Calculated properties

zinc-blende HgSe(110) slab, 11.1 Å film by TPSS => ionization potential (IP) 5.34 eV; vs lab value: HgSe (F-43m): ionisation energy = 5.8 eV (photoelectric threshold)
orthorhombic Ba$_{2}$ZnS$_{3}$ (space group Pnma, #62) by PBE => average volume per atom 27.5 Å³ per atom; vs lab value: volume = 26.74 Å³/atom (diffraction)
rutile TiO$_{2}$ (space group P4$_{2}$/mnm, #136), under +1.2% of biaxial strain in the (001) plane by PBEsol => unit cell dimension a 4.649 angstrom, c-axis lattice parameter 2.921 angstrom; vs lab value: unstrained TiO2 (rutile, P42/mnm): a = 4.584, c = 2.953 Å
orthorhombic CoCuSi$_{2}$(010) slab (space group Pmc2$_{1}$, #26), 5.6 Å film by AM05 => N(E) within ~0.2 eV of E$_{F}$ 0.632 states/eV per atom
orthorhombic ordered Ti$_{0.5}$Zr$_{0.5}$GeSi (space group F222, #22) by optB88-vdW => average volume per atom 16.9 Å³ per atom
ZrSn$_{2}$Se$_{5}$S, nanosheet by PBE => ionization potential (IP) 5.86 eV
B20 AuBe(001) slab, 7.0 Å film by r2SCAN (remark: doubtful) => workfunction 4.85 eV
MgZnSSe (space group P3m1) by RPBE (remark: doubtful: it includes the strain energy of another functional's geometry) => E$_{f}$ -1.01 eV per atom
monoclinic ordered W$_{0.5}$Mo$_{0.5}$Se$_{2}$ (space group C2/m, #12), nanosheet, 2 layers by PBE0@PBE => EA 3.21 eV
rock-salt HfN(001) slab, 13.6 Å film by r2SCAN => workfunction 2.11 eV; vs lab value: HfN (Fm-3m): work function = 3.7 eV
orthorhombic YIrAl (space group Imma, #74) by SevenNet-l3i5 (machine-learned potential) => Hill shear modulus 40.36 GPa, modulus of elasticity (Hill average) 109.7 GPa
Ga3As2Bi (space group P1), Zn substituting for Ga (site 5 of 6), 1 in 12 by LDA (remark: doubtful: it includes the strain energy of another functional's geometry) => energy of substitution 0.33 eV
monoclinic K$_{2}$SnCl$_{6}$ by PBEsol => unit cell dimension a 7.030 angstrom, b-axis lattice constant 7.248 angstrom, c-axis lattice parameter 12.10 angstrom; vs lab value: a = 6.983, b = 7.012 Å (40 K, neutron powder diffraction, on the paper's own axes)
wurtzite InP (space group P6$_{3}$mc, #186) by PBEsol => E$_{f}$ -0.22 eV per atom; vs lab value: InP (F-43m): formation enthalpy = -88.7 kJ/mol (298 K)
alpha-quartz SiO2 (space group P3221), (0001) surface, 9.1 Å film by PBEsol => EA 4.69 eV; vs lab value: SiO2 (amorphous): electron affinity = 0.9 eV (298 K)
delafossite PdCoO$_{2}$(11$\bar{2}$0) slab (space group R$\bar{3}$m, #166), 8.6 Å film by RPBE => N(E) within ~0.2 eV of E$_{F}$ 0.542 states/eV per atom
monoclinic BaSnS$_{2}$(010) slab (space group P2$_{1}$/c, #14), 18.7 Å film by r2SCAN => E$_{surf}$ 0.25 J/m2
AuCu3Sn4 (space group C2/m), (010) surface, 10.7 Å film by LDA (remark: doubtful: it includes the strain energy of another functional's geometry) => E$_{surf}$ 1.07 J/m2
SnSi3 (space group Fmm2) by r2SCAN => Hill shear modulus 40.42 GPa, modulus of elasticity (Hill average) 102.0 GPa, mixing enthalpy (reference states: Si and Sn, both in space group I4/mmm) 99.50 meV per atom
γ-P$_{3}$N$_{5}$(100) slab, 5.2 Å film by r2SCAN => workfunction 6.36 eV
TlGaSSe, nanosheet by SCAN (remark: doubtful) => ionization potential (IP) 5.43 eV
monoclinic MoSeTe (space group Cm, #8), nanosheet, 1 layer by LDA (remark: doubtful) => ionization potential (IP) 5.77 eV
chalcopyrite LiInTe$_{2}$(110) slab, 11.5 Å film by PBE => average nearest-neighbor distance ⟨d$_{NN}$⟩ 2.758 angstrom, slab thickness between the outermost nuclei 9.991 angstrom, closest atom–atom distance 2.674 angstrom
Na2LiGaAs2 (space group Cmce), Ge substituting for As (site 1 of 2), 1 in 8 by mBJ => net spin magnetisation per cell 1 μ_B, maximum atom-resolved spin moment 0.299 μ_B
rhombohedral ordered Ge$_{0.25}$Si$_{0.75}$C (space group R3m, #160) by PBE => average volume per atom 11.0 Å³ per atom
rhombohedral AlF$_{3}$ (space group R$\bar{3}$m, #166) by PBEsol => v$_{t}$ (polycrystal) 5.190 km/s, elastic Debye temperature θ$_{D}$ 754.5 K
monoclinic RuCo$_{6}$(100) slab (space group C2/m, #12), 3.9 Å film by PBEsol => E$_{surf}$ 3.15 J/m2
trigonal Pb$_{2}$SnSe$_{3}$(11$\bar{2}$0) slab (space group P$\bar{3}$m1, #164), 8.6 Å film by vdW-DF-cx => calculated E$_{g}$^dir 0.974 eV; vs lab value: Pb2SnSe3 (alloy, Fm-3m): band gap = 0.1 eV (film, doped, 2 K, infrared Landau-level magneto-spectroscopy)
TaRe2 (space group I4/mmm), Nb substituting for Re, 1 in 18 by PBEsol => unit cell dimension a 3.151 angstrom, c-axis lattice parameter 9.439 angstrom, avg. dopant–NN distance (8 neighbors) 2.746 angstrom, atomic volume change ΔΩ/Ω$_{0}$ 0.555 %
AlB2-type MgB$_{2}$(11$\bar{2}$0) slab (space group P6/mmm, #191), 10.6 Å film by LDA => average nearest-neighbor distance ⟨d$_{NN}$⟩ 1.927 angstrom, slab thickness between the outermost nuclei 9.314 angstrom, closest atom–atom distance 1.568 angstrom
monoclinic ordered MoS$_{0.5}$Se$_{1.5}$ (space group Cm, #8), nanosheet, 1 layer by optB88-vdW (remark: doubtful) => ionization potential (IP) 5.41 eV
tetragonal NaAg$_{2}$SbS$_{4}$(100) slab (space group I$\bar{4}$2m, #121), 12.1 Å film by PBE+D3(BJ) (remark: doubtful: it includes the strain energy of another functional's geometry) => E$_{surf}$ 0.52 J/m2